Computed values

PBEsol+D3 run on BPS4 [I222], +3.6% biaxial strain in the (001) plane finished: volume per atom = 20.9 A^3/atom; vs expt.: unstrained BPS4 (I222): volume = 22.15 Å³/atom (diffraction)
MACE-MPA-0+D3(BJ) (machine-learned potential) run on rhombohedral As2Ga4InP3 [#160], -2% (10-10) biaxial strain finished: volume per atom = 21.8 A^3/atom
DFT (LDA) run on wurtzite AlP finished: volume per atom = 20.2 A^3/atom
DFT-PBEsol run on orthorhombic CrO8V3 [#65], +0.5% (001) biaxial strain finished: volume per atom = 9.6 A^3/atom
PET-OMAD-S+D3(BJ) (machine-learned potential) run on trigonal Mo4S4Se3Te [#156], +2.25% (0001) biaxial strain finished: volume per atom = 18.5 A^3/atom
Stillinger-Weber (force field) run on trigonal ordered ZnSe0.5Te0.5 [#156], +2% [0001] uniaxial strain finished: volume per atom = 25.9 A^3/atom
PBE+D4 run on hexagonal BGaNP [#187] finished: volume per atom = 14.5 A^3/atom
DFT (r2SCAN) run on TiHfCN [P4/mmm], +0.75% biaxial strain in the (001) plane finished: volume per atom = 11.1 A^3/atom
MACE-MPA-0 (machine-learned potential) run on MgZnO2 [P3m1], P3m1 order with 17% unlike pairs finished: volume per atom = 12.3 A^3/atom
PET-OMAD-S (machine-learned potential) run on trigonal ordered In0.5Sc0.5N [#156] finished: volume per atom = 14.8 A^3/atom
rev-vdW-DF2 run on tetragonal FeSe [#129] (remark: doubtful) finished: volume per atom = 18.1 A^3/atom; vs expt.: volume = 19.65 Å³/atom (293 K, diffraction)
DFT-PBEsol run on monoclinic Al2As2GaP [#8], -2.25% (001) biaxial strain finished: volume per atom = 21.4 A^3/atom
Stillinger-Weber (force field) run on trigonal Hg4S7SeZn4 [#156], -1.5% [0001] uniaxial strain finished: volume per atom = 22.7 A^3/atom
PET-OMAD-S (machine-learned potential) run on rhombohedral Al2C3Hf5 [#166], at p = 12 GPa finished: volume per atom = 14.4 A^3/atom
MACE-MPA-0 (machine-learned potential) run on monoclinic ordered Ge0.5Si2.5N4 [#6] finished: volume per atom = 10.9 A^3/atom
PBEsol+U run on tetragonal Ba2O6PbTi [#123] finished: volume per atom = 14.1 A^3/atom
PBE+U run on trigonal Cr2F18Li6Mn [#164] finished: volume per atom = 10.8 A^3/atom
SevenNet-l3i5+D3(BJ) (machine-learned potential) run on SnGeSi2O8 [Cmm2] finished: volume per atom = 9.3 A^3/atom
DFT (r2SCAN) run on tetragonal Bi [#129] (remark: doubtful) finished: volume per atom = 34.5 A^3/atom; vs expt.: Bi (R-3m): volume = 34.99 Å³/atom (4 K, diffraction)
DFT-PBEsol run on orthorhombic O3RuSr [#63], at p = 5 GPa finished: volume per atom = 11.5 A^3/atom; vs expt.: O3RuSr (Pnma) at ambient pressure: volume = 12.08 Å³/atom (diffraction)
SevenNet-0+D3(BJ) (machine-learned potential) run on monoclinic Be5O6Zn [#8], +2% (001) biaxial strain finished: volume per atom = 7.8 A^3/atom
LAK run on tetragonal IMgS2Sc [#119] finished: volume per atom = 27.4 A^3/atom
DFT-PBE run on tetragonal ordered Hf0.8Ti0.2N [#139] finished: volume per atom = 11.3 A^3/atom
PET-MAD-S 1.6 (machine-learned potential) run on RhCuAl2 [P4mm], -1% biaxial strain in the (001) plane finished: volume per atom = 13.4 A^3/atom
DFT (LDA) run on MgO [P4/mmm] finished: volume per atom = 14.9 A^3/atom; vs expt.: MgO (Fm-3m): volume = 9.34 Å³/atom (diffraction)
WC run on rhombohedral BaO3Ti [#160], -1.6% (10-10) biaxial strain finished: volume per atom = 12.5 A^3/atom; vs expt.: unstrained BaO3Ti (R3m): volume = 12.83 Å³/atom (diffraction)
MACE-MPA-0 (machine-learned potential) run on hexagonal ordered Ni2Ge0.5Si0.5 [#187] finished: volume per atom = 11.4 A^3/atom
DFT-PBEsol run on SiGe15 [P3m1] finished: volume per atom = 22.7 A^3/atom
DFT-PBEsol run on monoclinic PdPtSe4 [#14], -3% (010) biaxial strain finished: volume per atom = 20.8 A^3/atom
SevenNet-l3i5 (machine-learned potential) run on MgZnIn4O8 [F-43m] finished: volume per atom = 13.3 A^3/atom
rigid-ion Morse (force field) run on tetragonal O6SnSr2Ti [#123], at p = 2 GPa finished: volume per atom = 12.6 A^3/atom
PET-OMat-S (machine-learned potential) run on Hf4Nb [P-3m1], at 0.5 GPa finished: volume per atom = 21.6 A^3/atom